Calculations on W<sub>3</sub>NbSe<sub>2</sub>Te<sub>6</sub> [Pm] with PBE+D3(BJ) yield an average DOS within approximately ±0.4 eV of the Fermi level of 0.326 states/eV per atom.
Calculations on Sc2O3 [C2/m] (-1.2% uniaxial strain along [001]) with r²SCAN yield a cell parameter a of 11.91 angstrom, a b-axis lattice constant of 3.170 angstrom, a c-axis lattice parameter of 6.696 angstrom, a crystal density of 3.800 g/cc, an average nearest-neighbor distance of 2.036 angstrom and a minimum distance from Sc to its nearest neighbors of 2.006 angstrom. When unstrained Sc2O3 (cubic, Ia-3) is measured, the density is 3.841 g/cm³ (theoretical density).
With optB86b-vdW, we obtain for GeInSb<sub>3</sub>S<sub>7</sub> [P3m1] (with the lattice vectors of GeBiSb<sub>3</sub>S<sub>7</sub>) a calculated band-gap energy of 0.64 eV.
Calculations on In2GaPAs2 [Cm] (-1% biaxial strain in the (001) plane) with HSE06+D4 yield a calculated band-gap energy of 1.03 eV.
Calculations on AuNi9In2 [Cmmm] (at 6 GPa) with LDA yield an average DOS within approximately ±0.4 eV of the Fermi level of 1.215 states/eV per atom, a spin polarization P close to the Fermi level of -25.19 % and a largest atomic spin magnetic moment of 0.271 μB.
Calculations on FeCo<sub>2</sub>Pt [Pmm2] (+0.8% [010] uniaxial strain) with PET-OMat-S (machine-learned potential) yield an E<sub>strain</sub> of 0.651 meV/atom and a stress along the uniaxial loading direction (positive for tension) of 2.104 GPa.
Calculations on B2 AgCd with GGA-PBE yield an atomic volume of 19.3 Å³ per atom. Experiment gives it a volume of 18.46 Å³/atom (diffraction).
Calculations on HfMo<sub>3</sub>N<sub>4</sub> [Cmmm] with LDA yield an average DOS within approximately ±0.2 eV of the Fermi level of 0.679 states/eV per atom.
With GGA-PBEsol, we obtain for FeB-type YNi (under 10 GPa pressure) an atomic volume of 17.5 Å³ per atom. Measurements on YNi (Pnma) at ambient pressure find a volume of 20.34 Å³/atom (diffraction).
Calculations on GaAl2P3 [P3m1] with GW (G₀W₀@PBE) yield a calculated band-gap energy of 2.23 eV.
Calculations on 4H-Cu [P63/mmc] with r²SCAN (remark: without LO-TO splitting) yield a highest phonon wavenumber at q = 0 (without LO–TO splitting) of 259 1/cm.
Calculations on Sb2Se3 [Pnma] with PBE+D3(BJ) yield an atomic volume of 26.4 Å³ per atom. As measured, Sb2Se3 (Pnma) has a volume of 26.92 Å³/atom (diffraction).
With GGA-PBEsol, we obtain for ordered Sn<sub>0.2</sub>Si<sub>0.3</sub>Ge<sub>0.5</sub> [Imm2] (uniaxial [010] strain of +3%, laterally clamped) an E<sub>strain</sub> of 8.497 meV/atom and a stress along the uniaxial loading direction (positive for tension) of 3.691 GPa.
With GGA-PBEsol, we obtain for MgZn<sub>2</sub>O<sub>3</sub> [I-4m2] (-1.2% (001) biaxial strain) (remark: without LO-TO splitting) a highest phonon wavenumber at q = 0 (without LO–TO splitting) of 589 1/cm.
Calculations on NbW3S7Se [Pm] (+1% biaxial strain in the (001) plane) with GFN1-xTB (tight binding) yield an E<sub>strain</sub> of 2.278 meV/atom and a mean in-plane normal stress in the tension-positive convention of 1.923 GPa.
With GGA-PBE, we obtain for ZnAl<sub>2</sub>O<sub>4</sub> spinel a calculated E<sub>g</sub> (direct) of 3.840 eV.
With GGA-PBE, we obtain for ordered KTa<sub>0.5</sub>Nb<sub>0.5</sub>O<sub>3</sub> [P4mm] (-1.6% (001) biaxial strain) a calculated E<sub>g</sub> (direct) of 2.491 eV.
Calculations on epsilon-InSe [P-6m2] with PBE+D3(BJ) yield a shear modulus (VRH average) of 15.55 GPa, a Hill-averaged Young's modulus of 39.42 GPa, an energy difference ΔE with respect to the P63/mmc phase of -1.62 meV/atom and a VRH Poisson's ratio of 0.268.
Calculations on Ta [Im-3m] with r2SCAN+D3(BJ) yield a C<sub>44</sub> of 82.65 GPa. Experimentally, Ta (Im-3m) has a C44 of 82.5 GPa (at 25 °C, by ultrasonic pulse superposition, on a single crystal).
With rSCAN, we obtain for cubic WO<sub>3</sub> (+2% (001) biaxial strain, out-of-plane dimension fixed) a calculated E<sub>g</sub> (direct) of 1.472 eV. In the lab, unstrained WO3 (P21/c) shows a smallest direct gap of 3.5 eV (direct optical gap, photoelectrochemical).
Calculations on gamma-P3N5 [Imm2] (+1.2% biaxial strain in the (001) plane) with GGA-PBEsol yield a static ε<sub>r</sub> of 10.4. In the lab, P3N5 (amorphous) shows a static permittivity of 4.4 (film, 298 K, plasma-deposited, independent of frequency).
With vdW-DF2, we obtain for TiSi [Cmmm] an average DOS within approximately ±0.2 eV of the Fermi level of 0.641 states/eV per atom.
Calculations on Be3Ti [R-3m] (+1.6% uniaxial strain along [11-20]) with r²SCAN yield a calculated band-gap energy of 0.00 eV.
With GGA-PBEsol, we obtain for Nd<sub>2</sub>BiO<sub>2</sub> [I4/mmm] (+2% (001) biaxial strain, out-of-plane dimension fixed) a calculated band-gap energy of 0.00 eV.
Calculations on CoRuAl2 [P4/mmm] (-3% uniaxial strain along [001]) with GGA-PBEsol yield a cell parameter a of 2.941 angstrom, a c-axis lattice parameter of 5.619 angstrom, a crystal density of 7.309 g/cc, an average nearest-neighbor distance of 2.499 angstrom, a minimum distance from Ru to its nearest neighbors of 2.531 angstrom and a distance from ruthenium to the furthest atom in its first coordination sphere of 2.531 angstrom.
With r²SCAN, we obtain for SrGa<sub>2</sub>Sn [P4/mmm] (under 0.5 GPa pressure) an atomic volume of 24.3 Å³ per atom.
With GGA-PBE, we obtain for CoTaSi<sub>2</sub> [Pmmm] (remark: without LO-TO splitting) a highest phonon wavenumber at q = 0 (without LO–TO splitting) of 405 1/cm.
Calculations on In<sub>2</sub>Au<sub>2</sub>O<sub>3</sub>S<sub>3</sub> [C2] (-1% (100) biaxial strain) with PW91 yield a calculated band-gap energy of 0.51 eV.
With WC, we obtain for LuNbO<sub>4</sub> [P-4m2] (under 8 GPa pressure) a calculated E<sub>g</sub> (direct) of 1.965 eV.
Calculations on IrCu<sub>2</sub>Ni [P3m1] with MACE-MPA-0 (machine-learned potential) (remark: without LO-TO splitting) yield a highest phonon wavenumber at q = 0 (without LO–TO splitting) of 258 1/cm.
With GGA-PBEsol, we obtain for ordered AgCl<sub>0.5</sub>I<sub>0.5</sub> [P3m1] a conduction-band effective mass of 0.21 m0.
With revTPSS, we obtain for Au<sub>3</sub>Ga<sub>3</sub>Sn<sub>2</sub> [Pmm2] (remark: doubtful: it includes the strain energy of another functional's geometry) an E<sub>f</sub> of 0.03 eV per atom.